According to HSEsol, the zinc indium sulfide Zn3In2S6 (P3m1) has a formation energy from the elements of -0.8 eV atom⁻¹.
At the PBE+U level, the cesium chromium oxide Cs2CrO4 (Pnma) shows a formation energy from the elements of -2.1 eV atom⁻¹. As measured, it has a formation enthalpy of -341.57 kcal/mol (298 K).
According to PET-MAD (a learned potential that was trained on r2SCAN), at its own relaxed structure and not DFT's, pseudowollastonite-type SrSiO3 has a formation energy from the elements of -3.3 eV atom⁻¹. Measurements on SrSiO3 (C2/c) find a formation enthalpy of -390.4 kcal/mol (298 K).
According to PBE, the thallium sulfide Tl2S (R3) has a formation energy from the elements of -0.4 eV atom⁻¹. Experiment gives Tl2S (R-3) a formation enthalpy of -97.1 kJ/mol (298 K).
At the vdW-DF2 level, brunogeierite (Fe2GeO4) shows a formation energy from the elements of -1.5 eV atom⁻¹.
According to LDA, Cs2CdGe3Se8 (P212121) has a formation energy from the elements of -0.6 eV atom⁻¹.
According to r2SCAN+D3, the manganese niobium oxide Mn4Nb2O9 (P-3c1) (remark: D3 may have made this false) has a formation energy from the elements of -2.5 eV atom⁻¹.
According to rev-vdW-DF2, the terbium boride TbB2 (P6/mmm) has a formation energy from the elements of -0.6 eV atom⁻¹.
At the r2SCAN level, C15 ZrZn2 (Fd-3m) shows a formation energy from the elements of -0.4 eV atom⁻¹. Measurements on ZrZn2 (Fd-3m) find a formation enthalpy of -148 kJ/mol, or -0.512 eV/atom (298 K).
According to r2SCAN+D4, BaGa2Si2O8 (C2/c) has a formation energy from the elements of -2.8 eV atom⁻¹.
According to revPBE+D3, the cesium mercury tin sulfide Cs2HgSn3S8 (P212121) has a formation energy from the elements of -0.6 eV atom⁻¹.
At the LAK level, cristobalite-type BPO4 (I-4) shows a formation energy from the elements of -2.5 eV atom⁻¹.
According to MS2, CsOH (Cmc21) has a formation energy from the elements of -1.3 eV atom⁻¹. As measured, CsOH (Cmcm) has a formation enthalpy of -416.2 kJ/mol (298.15 K).
According to r2SCAN+rVV10, corrected for spin-orbit coupling, the silver telluride AgTe (Pnma) has a formation energy from the elements of 0.0 eV atom⁻¹.
According to vdW-DF2, dolomite (CaMg(CO3)2) has a formation energy from the elements of -2.4 eV atom⁻¹. Measurements on CaMg(CO3)2 (R-3) find a formation enthalpy of -558.8 kcal/mol (298 K).
According to PBE, CuInTe2 (I-42d) has a formation energy from the elements of -0.3 eV atom⁻¹. Experiment gives it a formation enthalpy of -107.1 kJ/mol, or -0.2775 eV/atom.
According to r2SCAN+U, inverse spinel CoFe2O4 (Imma) has a formation energy from the elements of -1.6 eV atom⁻¹. When CoFe2O4 (cubic, Fd-3m) is measured, the formation enthalpy is -1088.7 kJ/mol, or -1.6119 eV/atom (298 K).
According to r2SCAN, Y3Sc2Al3O12 garnet has a formation energy from the elements of -3.7 eV atom⁻¹.
According to r2SCAN, L12 ScAl3 has a formation energy from the elements of -0.5 eV atom⁻¹. In the lab, it shows a formation enthalpy of -174 kJ/mol (L12 ordered cubic, 300 K).
At the BEEF-vdW, with its ensemble's spread level, β-K3AlF6 shows a formation energy from the elements of -3.3 eV atom⁻¹. Experiment gives K3AlF6 (I41/a) a formation enthalpy of -3330 kJ/mol (298 K, thermochemical tables).
According to r2SCAN+D3, γ-CuBr (F-43m) has a formation energy from the elements of -0.3 eV atom⁻¹. In the lab, it shows a formation enthalpy of -104.6 kJ/mol (sphalerite).
According to revPBE, NaAlGe (P4/nmm) has a formation energy from the elements of -0.2 eV atom⁻¹.
According to r2SCAN+D4, honeycomb Li2IrO3 has a formation energy from the elements of -1.6 eV atom⁻¹.
At the MS2 level, C40 CrSi2 (P6222) shows a formation energy from the elements of -0.2 eV atom⁻¹. Experimentally, CrSi2 (P6222) has a formation enthalpy of -23.1 kcal/mol (298 K).